Calculated properties

| formula | space group | system | observed | method | computed minimum vertical band gap [eV] |
|---|---|---|---|---|---|
| tetragonal Y2O3 (yttrium(III) oxide) | P4_2/mcm, tetragonal | - | Y2O3 (cubic, Ia-3): band gap = 5.6 eV | HSEsol | 1.766 |
| monoclinic SiO2 (silicon dioxide) | C2, monoclinic | uniaxially strained by -2% along [010] | unstrained SiO2 (P42/mnm): optical gap = 8.75 eV (single crystal, 290 K, optical absorption threshold) | PBE0 | 8.320 |
| ZnGeBr6 | - | isolated sheet | - | PBEsol | 1.330 |
| monoclinic CO2 (carbon dioxide) | C2/c, monoclinic | - | - | HSE06@PBE | 9.576 |
| InGaS2 | P-3m1 | on the lattice of InGaSe2 | - | HSE06@PBE | 1.208 |
| rhombohedral ordered Ge0.375Si0.625 | R3m, rhombohedral | - | - | HSE06 | 1.584 |
| orthorhombic ordered Ga0.4In0.6P0.6As0.4 | Imm2, orthorhombic | - | - | HSE06@PBE | 0.765 |
| cubic In2Ge2O7 (indium digermanate) | Fd-3m, cubic | (110) biaxial strain, ε = -1% | unstrained In2Ge2O7 (C2/m): band gap = 4.43 eV | PBEsol0 | 3.829 |